First-principles data

* Si₅Sn₃ (P4̄m2, #115): PET-OMAD-S (machine-learned potential) (remark: without LO-TO splitting) highest Γ-point phonon frequency 428 cm⁻¹
* CuAu-ordered AlGaAs2 (P-4m2): PBEsol (remark: without LO-TO splitting) highest Γ-point phonon frequency 367 cm⁻¹
* TiTaAl2 (P4/mmm): PET-MAD-S 1.6 (machine-learned potential) (remark: without LO-TO splitting) highest Γ-point phonon frequency 312 cm⁻¹
* CsCl-type CuPd, +2.4% biaxial strain in the (001) plane: PBEsol (remark: without LO-TO splitting) highest Γ-point phonon frequency 222 cm⁻¹
* PdPtSn2 (P-3m1): PET-OMat-S (machine-learned potential) (remark: without LO-TO splitting) highest Γ-point phonon frequency 195 cm⁻¹
* kotulskite (PdTe) (P6₃/mmc, #194), at 3 GPa: r2SCAN (remark: without LO-TO splitting) highest Γ-point phonon frequency 178 cm⁻¹
* alpha-Mg₃Sb₂: PBEsol (remark: without LO-TO splitting) highest Γ-point phonon frequency 246 cm⁻¹
* In2ScN3 (P-3m1): PBE (remark: without LO-TO splitting) highest Γ-point phonon frequency 569 cm⁻¹
* Ca2ZnN2 (I4/mmm), at 4 GPa: PBE (remark: without LO-TO splitting) highest Γ-point phonon frequency 686 cm⁻¹
* beta′-AlNi₂Ti: SevenNet-0 (machine-learned potential) (remark: without LO-TO splitting) highest Γ-point phonon frequency 252 cm⁻¹
* LiPbPd₂ (Fm3̄m, #225): PBEsol (remark: without LO-TO splitting) highest Γ-point phonon frequency 324 cm⁻¹
* Ga₂SSe (R3m, #160): rev-vdW-DF2 (remark: without LO-TO splitting) highest Γ-point phonon frequency 327 cm⁻¹ [experiment: GaSe0.5S0.5 (alloy, layered hexagonal, P63/mmc): highest zone-centre phonon = 340 cm⁻¹ (Raman spectroscopy)]